First-principles data

At the r²SCAN level, Rh3Ni2CuAl6 (C2/m) shows a cell parameter a of 8.324 Å, a lattice parameter b of 5.917 Å, a lattice parameter c of 6.616 Å, a mass density of 7.053 g/cm^3, a ⟨d_NN⟩ of 2.534 Å and a cell angle beta (conventional cell) of 109.7 degrees. According to r²SCAN, Ta substituting for V (site 3 of 4) in V2Nb2C3Si (P3m1) (8.33% Ta) has a cell parameter a of 3.079 Å, a lattice parameter c of 22.37 Å, a mean distance between the dopant and its 6 nearest neighbours of 2.180 Å and a relative change in volume per atom of 0.980 %. At the r²SCAN level, Se substituting for S (5-fold site) in Y3In3TiS8 (R-3m) (1 in 16) shows a cell parameter a of 7.765 Å, a lattice parameter c of 22.26 Å, a mean distance between the dopant and its 5 nearest neighbours of 2.924 Å and a relative change in volume per atom of 0.589 %. At the r²SCAN level, Cd8S5SeTe2 (Pmm2, No. 25) shows a cell parameter a of 4.325 Å, a lattice parameter b of 8.652 Å, a lattice parameter c of 12.05 Å, a mass density of 5.135 g/cm^3, a ⟨d_NN⟩ of 2.602 Å and an average bond length from S to its 4 closest atoms of 2.571 Å. According to r²SCAN, P at the Se position (next to 3 Mg and 3 Pb) in MgPb3Se2Te2 (R3m, No. 160) (site fraction 1/8) has a cell parameter a of 4.343 Å, a lattice parameter c of 43.42 Å, a mean distance between the dopant and its 6 nearest neighbours of 2.869 Å and a relative change in volume per atom of -1.222 %. According to r²SCAN, Ag2Al7Y3 (C2/m, No. 12) has a cell parameter a of 9.588 Å, a lattice parameter b of 5.533 Å and a lattice parameter c of 9.319 Å. At the r²SCAN level, Pt at the Ge position in β-Ge2Mo (I4/mmm, No. 139) (site fraction 1/18) shows a cell parameter a of 3.313 Å, a lattice parameter c of 8.284 Å, a mean distance between the dopant and its 10 nearest neighbours of 2.718 Å and a relative change in volume per atom of 0.751 %. In experiments on GeNi2Zn3 (Fd-3m), a = 10.881 Å (Ni2SiZn3 type, X-ray diffraction). According to r²SCAN, GeNi2Zn3 (Fd-3m, No. 227) has a cell parameter a of 10.76 Å. At the r²SCAN level, F substituting for O (next to 1 Fe and 1 Ti) in SrBiFeTiO6 (R3) (1 in 24) (remark: not the ground state) shows a cell parameter a of 5.611 Å, a lattice parameter c of 13.72 Å, a mean distance between the dopant and its 2 nearest neighbours of 2.142 Å and a relative change in volume per atom of 0.765 %. According to r²SCAN, Sb at the Sc position in C3Sc4 (I-43d, No. 220) (site fraction 1/16) has a cell parameter a of 7.246 Å, a mean distance between the dopant and its 3 nearest neighbours of 2.194 Å and a relative change in volume per atom of 1.727 %. At the r²SCAN level, Al at the Zn position in CoLa6Zn2 (P-62m, No. 189) (site fraction 1/6) shows a cell parameter a of 8.825 Å, a lattice parameter c of 3.789 Å, a mean distance between the dopant and its 11 nearest neighbours of 3.404 Å and a relative change in volume per atom of 0.207 %. Experiment gives Ir2Yb (Fd-3m) a = 7.477 Å (powder X-ray diffraction). According to r²SCAN, C15 Ir2Yb (remark: doubtful: two programs disagree under PBEsol) has a cell parameter a of 7.471 Å, a ⟨d_NN⟩ of 2.793 Å and an average bond length from Ir to its 6 closest atoms of 2.642 Å. According to r²SCAN, YSc3Al2N6 (P2/m) has a cell parameter a of 5.470 Å, a lattice parameter b of 3.146 Å and a lattice parameter c of 7.700 Å. According to r²SCAN, Br at the Se position (site 2 of 3) in a sheet of NiSe6Ta2 (site fraction 1/18) has a cell parameter a of 3.436 Å, a lattice parameter b of 18.53 Å, a vertical height h between the lowest and highest atoms of 3.828 Å, a mean distance between the dopant and its 3 nearest neighbours of 2.626 Å and a relative change in area per atom of 0.665 %. At the HSE06 level, Sb at the Si position in orthorhombic Bi2O5Si (Cmc21, No. 36) (site fraction 1/4) shows a cell parameter a of 15.36 Å, a lattice parameter b of 5.548 Å, a lattice parameter c of 5.678 Å, a mean distance between the dopant and its 4 nearest neighbours of 1.957 Å and a relative change in volume per atom of 7.420 %. At the r²SCAN level, Ga at the Mg position in Mg2O4Zr (I41/amd, No. 141) (site fraction 1/8) shows a cell parameter a of 6.117 Å, a lattice parameter c of 8.661 Å, a mean distance between the dopant and its 6 nearest neighbours of 2.069 Å and a relative change in volume per atom of 0.724 %.